Calculated properties

At the LDA level, ordered FeS₀.₅Se₀.₅ in P2₁/m, monoclinic (remark: doubtful: it includes the strain energy of another functional's geometry) shows an energy of formation of -0.54 eV per atom.
At the rev-vdW-DF2 level, chalcopyrite AgInSe2 in I-42d (remark: doubtful: it includes the strain energy of another functional's geometry) shows an energy of formation of -0.36 eV per atom. As measured, it has a formation enthalpy of -241.8 kJ/mol.
According to r2SCAN+rVV10, PbSnGe₂F₈ in P1, triclinic has an energy of formation of -2.37 eV per atom.
According to LDA, Sb₃GaSe₄Te₂ in Cm, monoclinic (remark: doubtful: it includes the strain energy of another functional's geometry) has an energy of formation of -0.21 eV per atom.
At the r2SCAN level, K2TaNbO6 in P4mm (remark: doubtful: it includes the strain energy of another functional's geometry) shows an energy of formation of -2.88 eV per atom.
According to PBE, Al₂CuMg in Cmcm, orthorhombic (remark: doubtful: it includes the strain energy of another functional's geometry) has an energy of formation of -0.18 eV per atom. As measured, it has a formation enthalpy of -63.22 kJ/mol.
According to PBE, ordered YAl₁.₅In₁.₅N₄ in Cmm2, orthorhombic has an energy of formation of -0.72 eV per atom.
According to r2SCAN, ordered Hf₀.₅Zr₀.₅GeO₄ in I4̄, tetragonal has an energy of formation of -2.88 eV per atom.
According to LDA, PdRbCsCl₆ in F4̄3m, cubic has an energy of formation of -1.54 eV per atom.
At the LDA level, Co₆ZrGe₆ in P6/mmm, hexagonal shows an energy of formation of -0.43 eV per atom.
At the r2SCAN level, Al₃Ga₂InP₆ in Cm, monoclinic (remark: doubtful: it includes the strain energy of another functional's geometry) shows an energy of formation of -0.60 eV per atom.
According to MACE-MPA-0 (machine-learned potential), Ga₂RhRu in Fm3̄m, cubic has an energy of formation of -0.54 eV per atom.
According to LDA, BiSb₃Se₆ in Cm, monoclinic (remark: doubtful: it includes the strain energy of another functional's geometry) has an energy of formation of -0.27 eV per atom.
According to RPBE, Ni₆Pt₃Fe₂Mn in Pmm2, orthorhombic (remark: doubtful: it includes the strain energy of another functional's geometry) has an energy of formation of -0.18 eV per atom.
According to revPBE+D3(BJ), Al₃Tl₃Se₅Te in Cm, monoclinic (remark: doubtful: it includes the strain energy of another functional's geometry) has an energy of formation of -0.36 eV per atom.
According to MACE-MPA-0 (machine-learned potential), LuYLa₂O₆ in Cm, monoclinic has an energy of formation of -3.61 eV per atom.
According to PBE, orthorhombic WP has an energy of formation of -0.38 eV per atom.
At the PBE level, ScInN2 in Pmmn shows an energy of formation of -0.76 eV per atom.
According to PBEsol, ordered Sr₀.₂₅Ca₀.₇₅Mg₂ in P3m1, trigonal has an energy of formation of -0.11 eV per atom.
According to LDA, ordered Hf₀.₂₅Zr₀.₇₅Se₁.₇₅S₀.₂₅ in C2, monoclinic has an energy of formation of -1.26 eV per atom.
According to PBE, CuSO4 in Cmcm (remark: doubtful: it includes the strain energy of another functional's geometry) has an energy of formation of -0.98 eV per atom. In the lab, CuSO4 (orthorhombic, Pnma) shows a formation enthalpy of -1.33 eV/atom (298 K).
At the PBEsol level, Ge₃C in P3m1, trigonal shows an energy of formation of 0.57 eV per atom.
According to PET-MAD-S 1.6 (machine-learned potential), ordered Mg₀.₅Cd₀.₅S in R3̄m, rhombohedral has an energy of formation of -1.22 eV per atom.
According to RPBE, Ti4S4TeSe3 in P3m1 (remark: doubtful: it includes the strain energy of another functional's geometry) has an energy of formation of -1.09 eV per atom.